{"compound": "Ce3 Rh2", "space_group": "No. 148", "method": "GGA-PBEsol", "lattice constant a [Å]": 8.558, "lattice constant c [Å]": 15.92, "density [g/cm³]": 9.265, "mean distance to the nearest neighbour [Å]": 2.756, "shortest distance between two atoms [Å]": 2.725}
{"compound": "Cd3 Mg2 S3 Se2", "space_group": "No. 44", "system": "As_S center (site 2 of 3), 1 out of 9", "method": "GGA-PBEsol", "net spin moment of the cell [μB]": 1, "largest spin moment on one atom [μB]": 0.347}
{"compound": "EuAgSeF", "space_group": "P4/nmm", "system": "(100) surface, 10.2 Å film", "method": "HISS", "ionization energy [eV]": 4.12}
{"compound": "As1 Ba2 Ge1 Pt6 (10-10) surface", "space_group": "No. 166", "system": "thickness t = 7.7 Å", "method": "HSE06", "remark": "doubtful: it includes the strain energy of another functional's geometry", "surface energy [J/m²]": 0.95}
{"compound": "Ca2NH", "space_group": "Fd-3m", "method": "r²SCAN", "formation energy [eV per atom]": -0.95}
{"compound": "chalcopyrite magnesium germanium diphosphide", "method": "HSE06", "lattice constant a [Å]": 5.764, "lattice constant c [Å]": 10.61}
{"compound": "Bi1 F1 O2 Pb1", "space_group": "No. 11", "system": "neutral Vac_F center, simulation box of 30 atoms", "method": "r²SCAN", "remark": "doubtful: the moment doesn't fit the electron count, so bands are partly filled on this k-mesh", "net spin moment of the cell [μB]": 0.667, "largest spin moment on one atom [μB]": 0.050}
{"compound": "Al1 Ga1 S4 Zn1", "space_group": "No. 82", "system": "Cu_Zn center, 1 out of 5", "method": "HSE06", "calculated widest gap near the Fermi level [eV]": 2.458, "calculated gap between filled and empty levels [eV]": 1.220, "net spin moment of the cell [μB]": 1, "largest spin moment on one atom [μB]": 0.521}
{"compound": "Cd3 Mg1 S2 Se2", "space_group": "No. 160", "method": "r²SCAN", "lattice constant a [Å]": 4.206, "lattice constant c [Å]": 41.37}
{"compound": "Hf5 In1 (10-10) surface", "space_group": "No. 189", "system": "thickness t = 18.8 Å", "method": "HSE06", "density of states within about 0.2 eV of the Fermi level [states/eV per atom]": 0.582}
{"compound": "Mo1 Nb1 Ta6", "space_group": "No. 65", "system": "Cr_Mo center, 1 out of 4", "method": "HSE06", "density of states within about 0.4 eV of the Fermi level [states/eV per atom]": 1.007}
{"compound": "Ba1 O6 Pb1 Sn1 Ti1", "space_group": "No. 47", "method": "HSE06", "bulk modulus [GPa]": 178}
{"compound": "Ag1 Au1 S8 V4", "space_group": "No. 8", "method": "GGA-PBEsol", "volume [Å³ per atom]": 18.3}
{"compound": "Fe13 Ga3", "space_group": "No. 38", "system": "Zn_Ga center (next to 12 Fe and 2 Ga), 1 out of 6", "method": "GGA-PBEsol", "density of states within about 0.4 eV of the Fermi level [states/eV per atom]": 0.878, "spin polarisation near the Fermi level [%]": -16.51, "net spin moment of the cell [μB]": 56.53, "largest spin moment on one atom [μB]": 2.398}
{"compound": "Hf5IrNi2", "space_group": "Fmmm", "system": "neutral B interstitial, 32-atom cell", "method": "rev-vdW-DF2", "density of states within about 0.4 eV of the Fermi level [states/eV per atom]": 0.915}
{"compound": "Al3 In1 Mg2 O8", "space_group": "No. 12", "system": "neutral Vac_Al center (6-fold site), simulation box of 28 atoms", "method": "B3PW91", "calculated widest gap near the Fermi level [eV]": 3.596, "calculated gap between filled and empty levels [eV]": 0.000, "net spin moment of the cell [μB]": 3, "largest spin moment on one atom [μB]": 0.564}
{"compound": "Ga5AlSb6", "space_group": "Pm", "system": "neutral Ga-on-Sb antisite (site 3 of 6), 24-atom cell", "method": "HSE06", "calculated widest gap near the Fermi level [eV]": 0.411, "calculated gap between filled and empty levels [eV]": 0.000}
{"compound": "Ca2CuFeO3S", "system": "(100) film, about 8 Å thick", "method": "optPBE-vdW", "work function [eV]": 4.12}
{"compound": "potassium metatantalate (11-20) surface", "space_group": "No. 148", "system": "thickness t = 5.4 Å", "method": "HSE06", "calculated smallest direct gap [eV]": 5.820, "experiment": "bulk KTaO3 (Pm-3m): smallest direct gap 4.35 eV (single crystal, spectroscopic ellipsometry)"}
{"compound": "Ge2 Hf1 O8 Sn1", "space_group": "No. 12", "system": "neutral Vac_O center (next to 1 Ge, 1 Hf and 1 Sn), simulation box of 36 atoms", "method": "r2SCAN+rVV10", "calculated widest gap near the Fermi level [eV]": 2.143, "calculated gap between filled and empty levels [eV]": 2.143}
{"compound": "Ba3PbV2O8", "space_group": "Amm2", "method": "r²SCAN", "magnetic moment [μB per atom]": 0.14}
{"compound": "B2 Ni4 Pd1 Pt1", "space_group": "No. 38", "method": "r2SCAN+rVV10", "volume [Å³ per atom]": 10.2}
{"compound": "EuI2", "space_group": "Pbca", "system": "Br substituting for I (3-fold site), 1 in 16", "method": "GGA-PBEsol", "calculated widest gap near the Fermi level [eV]": 0.948, "calculated gap between filled and empty levels [eV]": 0.948}
{"compound": "Cd4 Hg2 Se5 Te1", "space_group": "No. 8", "method": "Stillinger-Weber (force field)", "shear modulus (Hill average) [GPa]": 24.85, "Young's modulus (Hill average) [GPa]": 64.09, "highest zone-centre vibration of the computed cell [cm⁻¹]": 249.8, "Poisson's ratio (Hill average)": 0.289, "longitudinal speed of sound in a polycrystal [km/s]": 3.561, "transverse speed of sound in a polycrystal [km/s]": 1.938}